First-principles data

Ti6O in P-31m, (11-20)-plane biaxial strain: +1% / SevenNet-l3i5 (machine-learned potential) / atomic volume 15 A^3/atom; vs expt.: unstrained Ti6O (P-31m): volume 15.43 Å³/atom (diffraction)
Ag2Au in C2/m / PBEsol / density of electronic states g(E) within roughly 0.4 eV on either side of the Fermi level 0.248 states/eV per atom